Calculated properties

Measurements on unstrained ZnO (P63mc) find a density of 5.67 g/cm³ (298 K). When zincblende zinc oxide (under biaxial strain of +1% in the (001) plane) is calculated with DFT (PBEsol), the density is 5.713 g/cm³, the mean distance to the nearest neighbour is 1.973 Å, the shortest distance from O to its first shell of neighbours is 1.973 Å, the longest distance from O to its first shell of neighbours is 1.973 Å and the strain normal to the (001) plane is -1.587 %.
When fluorite-type PtIn2 is calculated with PET-OMAD-S (machine-learned potential), the bulk modulus is 99 GPa.
We ran DFT (PBEsol) on hexagonal niobium diboride and found that its elastic constant C13 is 196.6 GPa, its elastic constant C33 is 463.6 GPa, its elastic constant C44 is 235.2 GPa, its Poisson's ratio (Hill average) is 0.210, its longitudinal speed of sound in a polycrystal is 9.217 km/s and its transverse speed of sound in a polycrystal is 5.583 km/s.
When trigonal TiRu3Ta2 (space group P-3m1) is calculated with DFT (PBEsol), the lowest optical phonon at the zone centre (negative if imaginary) is 70.99 cm⁻¹.
When orthorhombic SrCaZnN2 (space group Cmcm) is calculated with DFT (PBEsol), the mean electron effective mass is 0.35 m_e.
When B2 ruthenium monosilicide is calculated with optB88-vdW (remark: doubtful), the density of states within about 0.2 eV of the Fermi level is 0.140 states/eV per atom.
Measurements on PbTe (Fm-3m) find a shear modulus of 21.1 GPa (300 K, from measured sound speeds, ultrasonic pulse-echo), a Young's modulus of 56.9 GPa, a C11 of 107.2 GPa (altaite, 298 K), a C12 of 7.65 GPa (303.2 K, measured by Houston et al.), a C44 of 13.43 GPa (rock salt, 300 K) and a Poisson's ratio of 0.26. When rock-salt PbTe (space group Fm-3m) is calculated with GFN1-xTB (tight binding), the shear modulus (Hill average) is 49.60 GPa, the Young's modulus (Hill average) is 127.0 GPa, the elastic constant C11 is 319.0 GPa, the elastic constant C12 is -15.06 GPa, the elastic constant C44 is 14.91 GPa and the Poisson's ratio (Hill average) is 0.280.
When cubic ordered Ba0.25Sr0.75F2 (space group Pm-3m) is calculated with DFT (PBEsol), the birefringence (extraordinary less ordinary index) is 0.000.